Computed values

crystal & space group & case & lab value & method & remark & volume [Å3/atom] \\
\hline
monoclinic K4AgAuSbAs & Cm & +0.75% biaxial strain in the (001) plane & - & DFT-PBEsol & - & 31 \\
rhombohedral PbGeMo2Te6 & R3 & +3% biaxial strain in the (0001) plane & - & rev-vdW-DF2 & - & 30 \\
orthorhombic WMoRu2Co4 & Amm2 & +3% biaxial strain in the (001) plane & - & PET-OMat-S (machine-learned potential) & - & 13 \\
tetragonal ScAlN2 & P4/mmm & at 9 GPa & - & PET-OMat-S (machine-learned potential) & - & 10 \\
tetragonal RuNiAl3 & I4mm & +1% biaxial strain in the (110) plane & - & DFT-PBE & - & 14 \\
rutile PbO2 & - & - & volume 13.88 Å³/atom (diffraction) & DFT-r2SCAN & - & 14 \\
hcp Co & - & at 6 GPa & Co (P63/mmc) at ambient pressure: volume 11.07 Å³/atom (diffraction) & DFT-r2SCAN & - & 10 \\
C15 CaPt2 & Fd-3m & - & - & CHGNet 0.3.0 (machine-learned potential) & - & 19 \\
trigonal Au3InSn4 & P-3m1 & -0.75% biaxial strain in the (11-20) plane & - & DFT (LDA) & - & 23 \\
rock-salt AgBr & Fm-3m & at 3 GPa & AgBr (Fm-3m) at ambient pressure: volume 24.07 Å³/atom (diffraction) & LAK & - & 25 \\
ZrVP & Pnma & - & volume 15.39 Å³/atom (diffraction) & DFT-r2SCAN & - & 15 \\
spinel LiTi2O4 & Fd-3m & - & volume 10.55 Å³/atom (diffraction) & DFT-PBEsol & - & 10 \\
tetragonal FeCo3PtNi3 & P-4m2 & +0.8% uniaxial strain along [001] & - & MACE-MPA-0 (machine-learned potential) & - & 12 \\
rock-salt PbTe & Fm-3m & - & volume 33.60 Å³/atom (diffraction) & DFT (LDA) & - & 32 \\
NbWS2Se2 & P-6m2 & at 1 GPa & - & GFN1-xTB (tight binding) & - & 17 \\
tetragonal NbO2 & I41/amd & +0.5% uniaxial strain along [110] & unstrained NbO2 (I41/a): volume 11.68 Å³/atom (diffraction) & DFT-PBEsol & - & 12 \\
Hf4CN3 & Cmmm & +3% biaxial strain in the (100) plane & - & DFT-r2SCAN & - & 12 \\
tetragonal GaAlP2 & P-4m2 & - & - & MACE-MPA-0+D3(BJ) (machine-learned potential) & - & 20 \\
tetragonal TiZr2O6 & I4/mmm & - & - & SevenNet-l3i5 (machine-learned potential) & - & 11 \\
CaGe & Cmcm & - & - & PET-OMat-S (machine-learned potential) & - & 25 \\
Cu2CoSnS4 & Fmm2 & +3% uniaxial strain along [001] & unstrained Cu2CoSnS4 (I-42m): volume 19.63 Å³/atom (diffraction) & SevenNet-0 (machine-learned potential) & - & 20 \\
orthorhombic HfSi2O6 & C222 & - & - & WC & - & 17 \\
tetragonal Hf2CO2 & I-4m2 & at 3 GPa & - & LAK & - & 14 \\
trigonal Zr2GeSiO8 & P3 & +1.5% uniaxial strain along [11-20] & - & CHGNet 0.3.0+D3(BJ) (machine-learned potential) & - & 24 \\
orthorhombic WGeSi & Cmcm & +1.6% uniaxial strain along [100] & - & PET-OMAD-S (machine-learned potential) & - & 14 \\
CsCl-type RbBr & Pm-3m & - & RbBr (Fm-3m): volume 40.65 Å³/atom (diffraction) & DFT (LDA) & - & 31 \\
cubic MgCu3O4 & P-43m & at 4 GPa & - & vdW-DF-cx & doubtful & 11 \\
tetragonal CoAl2 & I4/mmm & - & - & PET-OMat-S (machine-learned potential) & - & 13 \\
Cs4TiGeCl12 & R-3m & - & - & r2SCAN+D3(BJ) & - & 30 \\
rhombohedral Rb4PtPdF12 & R-3m & - & - & PET-MAD-S 1.6+D3(BJ) (machine-learned potential) & - & 17 \\
rhombohedral LaBiFe2O6 & R3 & - & - & DFT-r2SCAN & - & 12 \\
monoclinic YPd3N2I2 & Cc & - & - & DFT-r2SCAN & - & 23 \\